DFT (r2SCAN) gives Na4Ti11O24 (Cmcm, no. 63) a net moment of 0.00 μB/atom.
DFT (r2SCAN) predicts that NaMoNF4 (Cc, no. 9) has an energy of formation of -2.35 eV/atom.
r²SCAN+rVV10 predicts that alpha-tin(II) selenide has an exfoliation energy of 32.1 meV/Å².
optB86b-vdW gives Bi2InAlSe6 (R3m, no. 160) a volume of 26.1 Å³/atom.
DFT (r2SCAN) gives NaLiNb2O6 (Pc) a net moment of 0.00 μB/atom.
DFT (r2SCAN) gives PdCuZn (P4mm, no. 99) a density of 9.92 g/cm³, a cohesive energy of 3.49 eV/atom and a states at Fermi level of 0.288 per eV per atom.
hybrid DFT (HSE06) predicts that Na3Cu3OTe2 (P31m, no. 157) has a calculated least direct gap of 1.32 eV.
DFT (r2SCAN) gives SrGaGeH (P3m1, no. 156) a calculated Kane energy of the transition across the least direct gap of 15.53 eV and a calculated height of the onset of absorption above the band gap of 0.18 eV.
r²SCAN+rVV10 predicts that ZrSiSe (P4/nmm) has an energy of formation of -1.23 eV/atom.
DFT (r2SCAN) predicts that Ca2Cd2N (R-3m, no. 166) has a net moment of 0.00 μB/atom.
DD-r²SCANH with spin-orbit coupling predicts that rhombohedral caesium lead fluoride has an excess of the least direct gap over the band gap by DD-r2SCANH of 0.03 eV.
r²SCAN, of the electrons alone, at long wavelengths predicts that cubic perovskite CsHgF3 has a refractive index of 1.718 and a birefringence of 0.000.
r²SCAN, for the best-conducting or the mean polarisation predicts that Rb2Au (Fm-3m) has an energy of the lowest plasmon for the best-conducting or the mean polarisation of 2.53 eV.
an optimally tuned hybrid (PBE-based) gives barium diiodide (R3m, no. 160) a tuned share of exact exchange at short range of 49.2 % and a spread of the Wannier function that it's tuned on of 2.60 Å².
phonons alone in r²SCAN, at 300 K predicts that L12 hafnium trialuminide has a mean free path of electrons at 300 K in r2SCAN of 11.3 nm.
DFT (LDA) gives Ca2TaN3 (C2/m) a calculated band gap of 0.72 eV.
DFT (r2SCAN) gives B11 ZrAg (P4/nmm, no. 129) an energy of formation of -0.12 eV/atom.
DFT (r2SCAN) gives HfO(ClO2)2 (C222, no. 21) a calculated least direct gap of 3.10 eV.
vdW-DF3-opt2 gives K2CdF4 (I4/mmm, no. 139) a volume of 18.2 Å³/atom.
In the lab, NbSbO4 (stibiocolumbite, Pna21) shows a refractive index of 2.419 (at 589 nm, middle principal value, natural mineral, may contain Ta). an independent-particle absorption spectrum (r²SCAN, shifted to HSE06's gap) predicts that NbSbO4 (Cc, no. 9) has an electronic permittivity by independent particles of 5.33, a Abbe number of 17.5, a spread of the onset of absorption between polarisations of 0.18 eV, a birefringence at 350 nm of 0.151, a refractive index at 350 nm of 2.73 and a calculated height of the onset of absorption above the band gap of 0.22 eV.
r²SCAN with independent particles and HSE06's gap, at long wavelengths gives TiNbSbO6 (Cc, no. 9) a long-wave birefringence by independent particles of 0.072 and a long-wave refractive index by independent particles of 2.33.
DD-r²SCANH with spin-orbit coupling predicts that Ba2GaTaO6 (Fm-3m, no. 225) has a calculated band gap of 6.28 eV.
DFT (r2SCAN) gives Cs4MgC16 (P-3m1, no. 164) a least plasma energy over polarisations of 0.62 eV, a share of sunlight that a flat surface absorbs of 54 %, a plasmonic quality −ε1/ε2 at 633 nm of 0.12, a reflectance at 633 nm of 25 %, a transmittance of daylight through a film 10 nm thick of 81 % and a contrast of the reflectance between polarisations at 633 nm of 31 points.
DFT (r2SCAN) gives Tl5S2I (I4/mcm, no. 140) a hole mass in the heaviest direction of 0.49 mₑ, a density-of-states mass of the holes of 0.96 mₑ, a holes' distance to the next band at their edge of 0.78 eV, a holes' least distance to the next band, among the states near their edge of 0.02 eV and a mean mass of the heavier carrier of 0.47 mₑ.
DFT-PBEsol predicts that LiRhPtAl (F-43m) has a net moment of 0.00 μB/atom.
r²SCAN+U gives LiMn2FeO6 (R3) a density of 4.83 g/cm³ and an energy above competing phases of 66 meV/atom.
DFT (r2SCAN) predicts that LaMgSiB3 (I4/mmm, no. 139) has a phonon-limited resistivity at 300 K of 13.5 μΩ cm.
hybrid DFT (HSE06) gives dipotassium hexafluoronickelate (Fm-3m, no. 225) a volume of 15.4 Å³/atom.
r²SCAN+D4 gives ScPoBr (Pmmn, no. 59) a net moment of 0.00 μB/atom.
r²SCAN, from the Fermi surface gives MgPdH (P213) a mean plasma frequency of 2.81 eV.
DFT (r2SCAN) predicts that Na2ThTi3O9 (P-3c1, no. 165) has a density of 5.55 g/cm³, an energy above competing phases of 17 meV/atom and a cohesive energy of 6.42 eV/atom.
In the lab, Cs2PtI6 (Fm-3m) shows a band gap of 1.3 eV (powder, experimental gap). hybrid DFT (HSE06) predicts that cesium hexaiodoplatinate(IV) (I4mm, no. 107) has a calculated least direct gap of 1.05 eV.